{"compound": "PbSnF2I2", "space_group": "P4mm, no. 99", "method": "HSE06@PBE", "calculated electronic band gap [eV]": 2.4}
{"compound": "SiPBr", "space_group": "Ima2, no. 46", "system": "+1% uniaxial strain along [001]", "method": "HSE06@PBE", "calculated electronic band gap [eV]": 1.6}
{"compound": "Ga3P2As", "space_group": "P-4m2", "system": "+2.25% uniaxial strain along [100]", "method": "PBE0@PBE", "calculated electronic band gap [eV]": 2.5}
{"compound": "β-quartz GeO2", "method": "DFT (PBE)", "calculated electronic band gap [eV]": 3.0, "measured": "GeO2 (rutile, P42/mnm): band gap 4.68 eV (10 K, optical absorption)"}
{"compound": "In2SSe2", "space_group": "P-3m1, no. 164", "method": "mBJ", "calculated electronic band gap [eV]": 1.0}
{"compound": "Zn4SiGe3N8", "space_group": "P1, no. 1", "system": "-2.4% uniaxial strain along [010]", "method": "r2SCAN meta-GGA", "calculated electronic band gap [eV]": 2.5}
{"compound": "CoAlCu2", "space_group": "P4mm, no. 99", "method": "RPBE", "calculated electronic band gap [eV]": 0.0}
{"compound": "Li2AgSb", "space_group": "Cmcm", "system": "+0.8% biaxial strain in the (001) plane", "method": "r2SCAN meta-GGA", "calculated electronic band gap [eV]": 0.5}
{"compound": "CdHgS2", "space_group": "P3m1, no. 156", "system": "P3m1 order with 17% unlike pairs", "method": "HSE06 hybrid DFT", "calculated electronic band gap [eV]": 1.1}
{"compound": "HfZrO4", "space_group": "P-4m2, no. 115", "method": "r2SCAN meta-GGA", "calculated electronic band gap [eV]": 4.8}
{"compound": "GeSiO4", "space_group": "P63, no. 173", "system": "at 6 GPa", "method": "PBE0@PBE", "calculated electronic band gap [eV]": 7.1}
{"compound": "W2SSe2Te", "space_group": "P3m1, no. 156", "system": "P3m1 order with 22% unlike pairs", "method": "DFT-LDA", "remark": "doubtful: a label or description may not fit the structure that was computed", "calculated electronic band gap [eV]": 0.5}
{"compound": "W2S3Se", "space_group": "P3m1, no. 156", "method": "r²SCAN+rVV10", "calculated electronic band gap [eV]": 1.0}
{"compound": "Al2PAs", "space_group": "R3m, no. 160", "system": "-3% biaxial strain in the (0001) plane, other dimensions held", "method": "r2SCAN meta-GGA", "calculated electronic band gap [eV]": 1.4}
{"compound": "SiGe", "space_group": "Pm, no. 6", "system": "-3% uniaxial strain along [001], other dimensions held", "method": "DFT (PBE)", "remark": "doubtful: the gap is so narrow that the bands may be crossed or inverted", "calculated electronic band gap [eV]": 0.1, "measured": "Si0.5Ge0.5 (alloy, amorphous): optical gap 1.43 eV (film, hydrogenated a-Si,Ge:H, about 50 at.% Ge, magnetron sputtered, Tauc plot)"}
{"compound": "Al4PAs3", "space_group": "Amm2, no. 38", "method": "HSE06 hybrid DFT", "calculated electronic band gap [eV]": 2.1}
{"compound": "PbZnSSe", "space_group": "P3m1, no. 156", "method": "DFT (PBEsol)", "calculated electronic band gap [eV]": 0.5}
{"compound": "Ca2ZrTiO6", "space_group": "P4mm, no. 99", "method": "DFT (PBEsol)", "calculated electronic band gap [eV]": 3.0}
{"compound": "wurtzite AlN", "system": "+0.8% uniaxial strain along [0001]", "method": "GW (G₀W₀@PBE)", "calculated electronic band gap [eV]": 5.5, "measured": "unstrained AlN (wurtzite, P63mc): band gap 6.0 eV (300 K)"}
{"compound": "Cd2SSe", "space_group": "P4/mmm, no. 123", "method": "vdW-DF2", "calculated electronic band gap [eV]": 0.0}
{"compound": "RuNb3O8", "space_group": "Immm, no. 71", "system": "on the lattice of HfNb3O8", "method": "DFT-LDA", "calculated electronic band gap [eV]": 0.0}
{"compound": "Cd3AlGaSnO8", "space_group": "Cm, no. 8", "system": "+1% biaxial strain in the (010) plane", "method": "HSE06@PBE", "calculated electronic band gap [eV]": 2.0}
{"compound": "MgZn2O3", "space_group": "P3m1, no. 156", "system": "P3m1 order with 33% unlike pairs", "method": "HSE06@PBE", "calculated electronic band gap [eV]": 3.0, "measured": "MgZn2O3 (alloy, P63mc): band gap 3.99 eV (film, optical transmission)"}
{"compound": "cubic AlLaO3", "space_group": "Pm-3m", "method": "GW (G₀W₀@PBE)", "calculated electronic band gap [eV]": 4.7, "measured": "AlLaO3 (perovskite, R-3c): band gap 5.6 eV"}
{"compound": "rhombohedral NaNbO3", "space_group": "R3c, no. 161", "method": "HSE06 hybrid DFT", "calculated electronic band gap [eV]": 4.1, "measured": "NaNbO3 (perovskite, Pbcm): band gap 3.3 eV"}
{"compound": "PbZrNAs", "space_group": "P3m1, no. 156", "method": "rSCAN", "calculated electronic band gap [eV]": 0.0}
{"compound": "Ag9InSnBi", "space_group": "Amm2, no. 38", "system": "+1.5% uniaxial strain along [100], other dimensions held", "method": "DFT (PBE)", "calculated electronic band gap [eV]": 0.0}
{"compound": "SnSe", "system": "atomically thin sheet, on the lattice of PbSe", "method": "PW91", "calculated electronic band gap [eV]": 0.9}
{"compound": "SnSi11", "space_group": "Cm, no. 8", "system": "+3% biaxial strain in the (001) plane", "method": "GFN1-xTB (tight binding)", "calculated electronic band gap [eV]": 0.2}
{"compound": "CdZnSeTe", "space_group": "Pmm2, no. 25", "system": "-2.4% biaxial strain in the (100) plane", "method": "GW (G₀W₀@PBE)", "calculated electronic band gap [eV]": 1.3}
{"compound": "GeSiC2", "space_group": "P3m1", "system": "on the lattice of SnSiC2", "method": "GW (G₀W₀@PBEsol)", "calculated electronic band gap [eV]": 2.3}
{"compound": "rhombohedral Ba2BiSbO6", "method": "r2SCAN meta-GGA", "calculated electronic band gap [eV]": 2.3}